Calculated properties

Nb3WTi2C6 (C2/m) by r2SCAN meta-GGA => a-axis length 5.407 Å, b-axis length 9.359 Å, c 5.391 Å, volumetric mass density 8.141 g/cc, average distance from each atom to its closest neighbor 2.188 Å, angle β between the conventional lattice vectors a and c 109.5 degrees
FeGaO4 (I41md), +1.6% biaxial strain in the (001) plane by r2SCAN meta-GGA => a-axis length 6.366 Å, c 5.736 Å, volumetric mass density 5.416 g/cc, average distance from each atom to its closest neighbor 1.836 Å, minimum first-shell coordination distance d_min of Ga 1.951 Å, maximum distance from Ga to its first-shell neighbors 1.958 Å
Nb6MnMg (Pm-3), -2.4% uniaxial strain along [111] by r2SCAN meta-GGA => a-axis length 5.155 Å, volumetric mass density 7.723 g/cc, average distance from each atom to its closest neighbor 2.570 Å, minimum first-shell coordination distance d_min of Mn 2.807 Å, maximum distance from Mn to its first-shell neighbors 2.912 Å, mean lateral strain ε_lat 1.106 %
TiMoCr2N4 (Pmm2), at 4.5 GPa by r2SCAN meta-GGA => a-axis length 2.963 Å, b-axis length 4.188 Å, c 6.018 Å, volumetric mass density 6.756 g/cc, average distance from each atom to its closest neighbor 2.071 Å, mean Mo-site bond distance (CN = 6) 2.150 Å
MgCoGe (P4/nmm) by DFT (PBEsol) => a-axis length 3.844 Å, c 6.114 Å, volumetric mass density 5.730 g/cc, average distance from each atom to its closest neighbor 2.488 Å; vs measured: a = 3.896, c = 6.193 Å (X-ray diffraction)
Cu3AsS2Se2 (Fmm2), +0.8% biaxial strain in the (100) plane by r2SCAN meta-GGA => a-axis length 7.533 Å, b-axis length 7.764 Å, c 10.88 Å, volumetric mass density 5.089 g/cc, average distance from each atom to its closest neighbor 2.311 Å, minimum first-shell coordination distance d_min of Se 2.407 Å
SrIrNi (Imma), +1.6% uniaxial strain along [100] by r2SCAN meta-GGA => a-axis length 5.331 Å, b-axis length 5.343 Å, c 7.525 Å, volumetric mass density 10.49 g/cc, average distance from each atom to its closest neighbor 2.814 Å, minimum first-shell coordination distance d_min of Ni 2.664 Å
Y3ScO6 (R-3), +3% uniaxial strain along [0001] by HSE06 hybrid DFT => a-axis length 9.333 Å, c 11.29 Å, volumetric mass density 4.771 g/cc, average distance from each atom to its closest neighbor 2.160 Å, minimum first-shell coordination distance d_min of O 2.115 Å, maximum distance from O to its first-shell neighbors 2.363 Å
GaVO4 (Cmcm), +0.75% uniaxial strain along [100] by HSE06 hybrid DFT => a-axis length 5.610 Å, b-axis length 8.206 Å, c 6.048 Å, volumetric mass density 4.406 g/cc, average distance from each atom to its closest neighbor 1.742 Å, minimum first-shell coordination distance d_min of O 1.640 Å
Zr2Ti2Ru3N7 (R3m), -1.5% biaxial strain in the (0001) plane by r2SCAN meta-GGA => a-axis length 3.139 Å, c 50.31 Å, volumetric mass density 7.884 g/cc, average distance from each atom to its closest neighbor 2.100 Å, minimum first-shell coordination distance d_min of Ti 2.008 Å, maximum distance from Ti to its first-shell neighbors 2.282 Å
ordered Al0.625Ga0.375P0.5As0.5 (P1), -3% uniaxial strain along [100] by DFT (PBEsol) => a-axis length 6.755 Å, b-axis length 7.094 Å, c 7.313 Å, volumetric mass density 4.631 g/cc, average distance from each atom to its closest neighbor 2.500 Å, minimum first-shell coordination distance d_min of As 2.548 Å
ordered Hf0.6Ti0.4Se1.8Te0.2 (P3m1), -3% uniaxial strain along [11-20] by r²SCAN+D3(BJ) => a-axis length 3.682 Å, c 31.15 Å, volumetric mass density 6.797 g/cc, average distance from each atom to its closest neighbor 2.614 Å, minimum first-shell coordination distance d_min of Te 2.778 Å, maximum distance from Te to its first-shell neighbors 2.801 Å
Cs2RbRuF6 (I4/m) by DFT (PBEsol) => a-axis length 6.505 Å, c 9.263 Å, volumetric mass density 4.798 g/cc, average distance from each atom to its closest neighbor 2.282 Å
TaVGe (Imma) by r2SCAN meta-GGA => a-axis length 4.943 Å, b-axis length 5.166 Å, c 7.044 Å, volumetric mass density 11.24 g/cc, average distance from each atom to its closest neighbor 2.631 Å, minimum first-shell coordination distance d_min of Ge 2.509 Å
CsReCl6 (R-3m), at 1 GPa by r2SCAN meta-GGA => a-axis length 6.674 Å, c 18.05 Å, volumetric mass density 3.805 g/cc, average distance from each atom to its closest neighbor 2.491 Å, minimum first-shell coordination distance d_min of Cl 2.314 Å, maximum distance from Cl to its first-shell neighbors 2.314 Å
Ga4Fe4N (I4/mmm) by DFT (PBEsol) => a-axis length 5.889 Å, c 6.133 Å, volumetric mass density 8.062 g/cc, average distance from each atom to its closest neighbor 2.097 Å
ordered Sn0.2Ge0.8Se (Immm) by r2SCAN meta-GGA => a-axis length 4.019 Å, b-axis length 5.711 Å, c 20.23 Å, volumetric mass density 5.753 g/cc, average distance from each atom to its closest neighbor 2.788 Å, minimum first-shell coordination distance d_min of Se 2.763 Å
In6GaAlN8 (P3m1) by r2SCAN meta-GGA => a-axis length 6.885 Å, c 5.577 Å, volumetric mass density 6.510 g/cc, average distance from each atom to its closest neighbor 2.008 Å, minimum first-shell coordination distance d_min of N 1.883 Å, maximum distance from N to its first-shell neighbors 2.181 Å
InGeP (P3m1), -0.75% biaxial strain in the (0001) plane by HSE06 hybrid DFT => a-axis length 4.081 Å, c 10.19 Å, volumetric mass density 4.936 g/cc, average distance from each atom to its closest neighbor 2.462 Å, minimum first-shell coordination distance d_min of In 2.524 Å, maximum distance from In to its first-shell neighbors 2.655 Å
ordered ScAs0.5Sb0.5 (R-3m), P2/m order with 50% unlike pairs by r2SCAN meta-GGA => a-axis length 4.019 Å, c 19.62 Å, volumetric mass density 5.185 g/cc, average distance from each atom to its closest neighbor 2.804 Å
V5Se4 (I4/m), +1.5% biaxial strain in the (001) plane by r2SCAN meta-GGA => a-axis length 9.413 Å, c 3.305 Å, volumetric mass density 6.472 g/cc, average distance from each atom to its closest neighbor 2.508 Å, minimum first-shell coordination distance d_min of V 2.489 Å, maximum distance from V to its first-shell neighbors 2.685 Å
PtSeO4 (Cmcm), at 7.5 GPa by HSE06 hybrid DFT => a-axis length 6.373 Å, b-axis length 6.581 Å, c 6.364 Å, volumetric mass density 8.412 g/cc, average distance from each atom to its closest neighbor 1.840 Å, minimum first-shell coordination distance d_min of O 1.688 Å
RbAuH2S2 (Pm) by r2SCAN meta-GGA (remark: doubtful) => a-axis length 4.681 Å
Ba2CuO3 (Immm), +1.2% biaxial strain in the (001) plane by r2SCAN meta-GGA => a-axis length 3.843 Å, b-axis length 4.165 Å, c 12.95 Å, volumetric mass density 6.186 g/cc, average distance from each atom to its closest neighbor 2.197 Å, minimum first-shell coordination distance d_min of O 1.913 Å
PdNi2InSb (P3m1), +2% biaxial strain in the (0001) plane by r2SCAN meta-GGA => a-axis length 4.284 Å, c 5.287 Å, volumetric mass density 9.098 g/cc, average distance from each atom to its closest neighbor 2.556 Å, minimum first-shell coordination distance d_min of In 2.612 Å, maximum distance from In to its first-shell neighbors 2.839 Å
Pt3Ni4Cu (I4/mmm), at 15 GPa by DFT (PBEsol) => a-axis length 3.680 Å, c 13.82 Å, volumetric mass density 15.68 g/cc, average distance from each atom to its closest neighbor 2.508 Å
Ge4RuP4 (P1), -0.75% uniaxial strain along [100] by HSE06 hybrid DFT => a-axis length 5.026 Å, b-axis length 5.763 Å, c 6.328 Å, volumetric mass density 5.315 g/cc, average distance from each atom to its closest neighbor 2.333 Å, minimum first-shell coordination distance d_min of P 2.292 Å
B19 VPt (Pmma), at 2.5 GPa by r2SCAN meta-GGA => a-axis length 4.368 Å, b-axis length 2.676 Å, c 4.764 Å, volumetric mass density 14.67 g/cc, average distance from each atom to its closest neighbor 2.658 Å, minimum first-shell coordination distance d_min of V 2.658 Å; vs measured: VPt (Pmma): a = 4.413, b = 2.693, c = 4.767 Å (X-ray powder diffraction, on the paper's own axes)
Ti5Se4 (I4/m) by r2SCAN meta-GGA => a-axis length 9.680 Å, c 3.496 Å, volumetric mass density 5.629 g/cc, average distance from each atom to its closest neighbor 2.600 Å, minimum first-shell coordination distance d_min of Se 2.589 Å, maximum distance from Se to its first-shell neighbors 2.686 Å
ordered Hf0.5Zr0.5S1.25Se0.75 (Pm) by r²SCAN+D3(BJ) => a-axis length 6.385 Å, b-axis length 3.688 Å, c 12.02 Å, volumetric mass density 5.496 g/cc, average distance from each atom to its closest neighbor 2.573 Å, angle β between the conventional lattice vectors a and c 90.59 degrees
ordered Si1.5Sn0.5C (P3m1), +0.75% biaxial strain in the (0001) plane by r2SCAN meta-GGA => a-axis length 3.500 Å, c 17.48 Å, volumetric mass density 4.065 g/cc, average distance from each atom to its closest neighbor 2.026 Å, minimum first-shell coordination distance d_min of Sn 2.164 Å, maximum distance from Sn to its first-shell neighbors 2.212 Å
HfCo6Ge6 (P6/mmm) by r2SCAN meta-GGA => a-axis length 5.008 Å, c 7.680 Å, volumetric mass density 9.636 g/cc, average distance from each atom to its closest neighbor 2.427 Å, minimum first-shell coordination distance d_min of Co 2.402 Å, maximum distance from Co to its first-shell neighbors 2.598 Å